First-principles data

YScO3 (R3c, no. 161); PBEsol; calculated smallest direct gap 4.548 eV
In5As2Sb3 (Imm2, no. 44); r2SCAN; lowest Γ-point phonon frequency excluding acoustic modes (imaginary reported as negative) 38.49 cm-1; direction-averaged lattice contribution to the thermal conductivity at 300 K 11.09 W/mK; lattice thermal conductivity (κ_xx + κ_yy + κ_zz)/3 at 300 K with one isotope per element 11.12 W/mK
RbYTe2 (P-3m1, no. 164); PBEsol; formation energy -1.37 eV atom⁻¹
tetra-auricupride (AuCu), +1% [100] uniaxial strain; HSE06; mean atomic volume 14.9 Å3/atom [experimental value: unstrained AuCu (P4/mmm): volume = 14.39 Å³/atom (diffraction)]
TiO2 (R3m, no. 160); rVV10; mean atomic volume 11.6 Å3/atom [experimental value: TiO2 (P42/mnm): volume = 10.41 Å³/atom (diffraction)]
FeCu2Ga4 (I4/mmm, no. 139); HSE06; calculated bandgap 0.00 eV
Ag2GaBSe4 (I-4), on the lattice of Ag2InBSe4; PBEsol; calculated smallest direct gap 0.605 eV
ThSF2 (Pmmn, no. 59); SevenNet-0+D3(BJ) (machine-learned potential); formation energy -3.38 eV atom⁻¹
MoGaO3 (P21/m, no. 11); r2SCAN (remark: not the ground state); lattice constant a 5.280 Å; lattice parameter b 3.317 Å; unit-cell parameter c 7.541 Å; mass density 5.550 g/cm3; ⟨d_NN⟩ 1.923 Å; β (conventional cell) 104.5 degrees
In4AlN5 (Imm2), +2.4% uniaxial strain along [010]; SevenNet-l3i5 (machine-learned potential) (remark: without LO-TO splitting); maximum zone-center phonon frequency (no LO-TO splitting) 649 cm-1
TaPt6Al (P4/mmm, no. 123); AM05; DOS within ~0.2 eV of E_F 0.205 states/eV per atom
YAgTiS4 (Imma, no. 74); PBEsol; B_0 74 GPa